Calculated properties

When ScMnPt6 (P4/mmm, no. 123) is calculated with r2SCAN + spin-orbit coupling, the magnetic anisotropy constant K is -0.95 MJ/m³ and the magneto-crystalline anisotropy energy E_MCA is -0.73 meV per magnetic atom.
When cubic C(110) on a monoclinic Cu2GeS3(010) substrate is calculated with r2SCAN+rVV10, the work of separation W_sep is 1.48 J m-2 and the interface dipole potential is 0.27 eV.
When K3Li2AlF9 (P-3m1, no. 164) is calculated with HSE06 hybrid DFT, the calculated bandgap energy is 0.22 eV.
We ran DD-RSH-CAM on Na(Al) in sapphire (Al2O3) (remark: further charges may be stable; this method failed its lab check on such levels) and found that its (-/0) acceptor level above the valence band is 2.70 eV.
When P-4m2 CdZnTe2(112) [zincblende (110)] on I-42d SiO2(100) is calculated with r2SCAN+rVV10 with HSE06 band edges, the valence band offset Ev(CdZnTe2) − Ev(SiO2) is 4.46 eV and the conduction band offset Ec(CdZnTe2) − Ec(SiO2) is -1.84 eV.
We ran HSE06 hybrid DFT on CsVSeS2 (P-1, no. 2) and found that its calculated minimum vertical gap between the valence and conduction bands is 1.75 eV.
We ran r2SCAN meta-GGA on Sr2CuAl (Amm2, no. 38) and found that its worst-axis resistivity scaling figure of merit ρ0 × λ is 80.8 ×10⁻¹⁶ Ω m².
When the cubic HfO2(111)/SiC(111)B (F-43m) heterojunction is calculated with r2SCAN+rVV10 with HSE06 band edges, the valence band offset Ev(HfO2) − Ev(SiC) is -3.96 eV and the conduction band offset Ec(HfO2) − Ec(SiC) is -0.75 eV. Measurements on the interface of HfO2 with SiC (4H) find a conduction band offset of 1.1 eV (HfO2's edge is the higher). Measurements on the interface of SiC with HfO2 (amorphous) find a valence band offset of 1.74 eV (in size, film, approximate).
When the 193Ir Mössbauer spectrum of InAlIrO6 (P-31c) is calculated with r2SCAN meta-GGA, the electric quadrupole splitting at the iridium nucleus is 0.93 mm/s, the Vzz(Ir) is 6.01 ×10²¹ V/m² and the EFG asymmetry parameter η at the Ir site is 0.04.
When the 197Au Mössbauer spectrum of Sc5Au2Si2 (Cmce) is calculated with r2SCAN meta-GGA, the electric quadrupole splitting at the gold nucleus is -2.66 mm/s, the Vzz(Au) is -24.6 ×10²¹ V/m² and the EFG asymmetry parameter η at the Au site is 0.34.
We ran r2SCAN meta-GGA on ZrPdPt4 (Cmcm, no. 63) and found that its EFG asymmetry parameter η at the Pd site is 0.05.
When neutral Va(Bi) in NiAs-type RhBi (Bi-rich) is calculated with r2SCAN meta-GGA (remark: ends as Rh on Bi's site, 4.9 Å from a vacancy of Rh), the change in total magnetic moment is 0.0 μB.
When Sb2Po2S (R-3m) is calculated with r2SCAN+rVV10, the E_above_hull is 4 meV per atom.
We ran r2SCAN meta-GGA on La2OsAgC (P4/mmm, no. 123) and found that its absolute value of eQV_zz/h at the osmium nucleus is 1900 MHz and its highest zero-field quadrupole resonance frequency of the Os nuclei is 950 MHz.
When BaFeIrO6 (P312, no. 149) is calculated with r2SCAN meta-GGA, the Neel temperature is 216 K, the mean-field estimate of the ordering temperature is 358 K, the Weiss temperature θW is 337 K, the magnon bandwidth is 90 meV, the spin-wave velocity vsw (maximum) is 5.4 km s⁻¹ and the smallest spin wave velocity is 1.4 km s⁻¹.
When Y3IrPt2In2Sn (Amm2, no. 38) is calculated with r2SCAN meta-GGA, the EFG asymmetry parameter η at the Sn site is 0.18.
When Zn(i) in B4 ZnO is calculated with r2SCAN with HSE06 band edges (remark: further charges may be stable), the (0/+) donor level above the valence band is 2.49 eV.
We ran r2SCAN + spin-orbit coupling on Ca2EuBi2 (P-3m1, no. 164) and found that its magnetic anisotropy constant K is -0.41 MJ/m³ and its magneto-crystalline anisotropy energy E_MCA is -0.47 meV per magnetic atom.
When beta-V2O5 is calculated with GW (G0W0@r2SCAN), the calculated bandgap energy is 2.62 eV. In experiments on V2O5 (orthorhombic layered (Pmmn)), the optical gap is 2.3 eV (single crystal, 300 K, transmission EELS).
We ran r2SCAN meta-GGA on Ca5Pd2Pt (I4/mcm, no. 140) and found that its Vzz(Pt) is -7.53 ×10²¹ V/m² and its EFG asymmetry parameter η at the Pt site is 0.00.
When InVSe3 (P2_1/m, no. 11) is calculated with r2SCAN + spin-orbit coupling, the magnetic anisotropy constant K is 0.016 MJ/m³ and the magneto-crystalline anisotropy energy E_MCA is 0.012 meV per magnetic atom.
When La8IrPd2 (C2/m, no. 12) is calculated with r2SCAN meta-GGA, the Vzz(Ir) is -14.4 ×10²¹ V/m², the EFG asymmetry parameter η at the Ir site is 0.44, the absolute value of eQV_zz/h at the iridium nucleus is 284 MHz and the highest zero-field quadrupole resonance frequency of the Ir nuclei is 146 MHz.
We ran r2SCAN + spin-orbit coupling on n-type carriers in LaAuSb (P6_3/mmc, no. 194) (remark: The undoped crystal's own electrons and holes change the coefficient by 10 μV/K or more up to 10²⁰ per cm³ at 300 K, up to 10²⁰ at 600 K and up to 10²⁰ at 900 K, and the second set's often at heavier doping and lower temperature too. Those values, of which some even have their sign reversed, hang on the overlap, and on giving electrons and holes the same relaxation time. r2SCAN can close a real gap) and found that its Seebeck coefficient (1e+18 cm⁻³ doping, 600 K) is 13 μV/K and its Seebeck coefficient (1e+19 cm⁻³ doping, 600 K) is 8 μV/K.
We ran HSE06 hybrid DFT on AgFeO4 (P-1, no. 2) and found that its calculated minimum vertical gap between the valence and conduction bands is 0.87 eV.
When TiCo2Zn (P4/mmm, no. 123) is calculated with r2SCAN meta-GGA, the E_above_hull is 13 meV per atom.
We ran r2SCAN meta-GGA on K3NaOs2O9 (P6_3/mmc, no. 194) and found that its Vzz(Os) is -12.1 ×10²¹ V/m² and its EFG asymmetry parameter η at the Os site is 0.97.
When Na3AuTe2 (R-3c, no. 167) is calculated with r2SCAN+rVV10, the Vzz(Au) is -50.6 ×10²¹ V/m² and the EFG asymmetry parameter η at the Au site is 0.00.
We ran r2SCAN meta-GGA on Sr3Co4Si4 (I-43m, no. 217) (remark: The state that began with all its spins parallel has lost its moments, and lies 9.1 meV per spin above this order in r2SCAN, which is far less than parallel spins do in the model. So its spins don't follow the model, and none of these values can be relied on) and found that its Neel temperature is 225 K.
We ran GW (G0W0@HSE06) on Cu2ZnGeTe3S (Cm) and found that its calculated minimum vertical gap between the valence and conduction bands is 0.94 eV.
We ran r2SCAN meta-GGA on Sr2Rh4AuSn3 (P-4m2) and found that its Vzz(Au) is 0.76 ×10²¹ V/m² and its EFG asymmetry parameter η at the Au site is 0.00.
When the 197Au Mössbauer resonance in Zr4AuZn3 (Pmm2, no. 25) is calculated with r2SCAN meta-GGA, the electric quadrupole splitting at the gold nucleus is 3.91 mm/s, the Vzz(Au) is 36.6 ×10²¹ V/m² and the EFG asymmetry parameter η at the Au site is 0.21.
When MgCoCu (Imma, no. 74) is calculated with r2SCAN + spin-orbit coupling, the magnetic anisotropy constant K is 0.30 MJ/m³ and the magneto-crystalline anisotropy energy E_MCA is 0.077 meV per magnetic atom.